DFT results

An atomically thin sheet of NbSSe (P-3m1) (thickness of 2 layers) was studied in PBEsol, where its D(E) averaged from about 0.2 eV below to about 0.2 eV above E$_{F}$ equals 0.860 states/eV per atom.
Within rev-vdW-DF2, Br substituting for Te in MoSeTe (P-3m1) (under +1.2% of biaxial strain in the (0001) plane (on the ordered crystal's own axes), 1 in 8) is found to have a computed energy separation between the highest filled and lowest empty states of 0.000 eV and a computed maximum gap around the Fermi energy of 0.230 eV.
Within HSE06, a neutral O vacancy defect (site 2 of 6) in γ-tungstia (32 atoms/cell) (remark: doubtful: the cells may differ in a second way, such as a distortion that only some of them made, so their differences needn't come from the stated change) is found to have a computed maximum gap around the Fermi energy of 2.138 eV. In the lab, WO3 (P21/c) shows a band gap of 2.7 eV (n-type).
Within PBEsol, Ta$_{2}$NbAsC$_{2}$ (Pm) is found to have a mean atomic volume of 14.1 A^3/atom.
Within SCAN, the (001) rock-salt lead monoselenide surface (Fm-3m) (slab thickness = 15.3 Å) (remark: doubtful: it includes the strain energy of another functional's geometry) is found to have a γ$_{surf}$ of 0.25 J/m2.
ordered Ge$_{0.5}$Si$_{0.5}$CrTe$_{3}$ (R3) was studied in PBE+D3(BJ), where its a equals 6.791 Å, its unit-cell parameter c equals 19.85 Å, its crystal density equals 6.098 g/cc, its average nearest-neighbour interatomic distance equals 2.554 Å and its mean spacing of neighbouring layers equals 6.616 Å.
the (001) rutile titanium(IV) oxide surface (slab thickness = 11.7 Å) was studied in LDA, where its E$_{vac}$ − E$_{VBM}$ equals 6.43 eV. Experimentally, it has an ionisation energy of 7.57 eV (single crystal, (001) face, UPS work function plus XPS valence-band edge).
Within PBEsol, PbCdTe$_{2}$ (R-3m) is found to have a heat of formation of -0.31 eV atom⁻¹.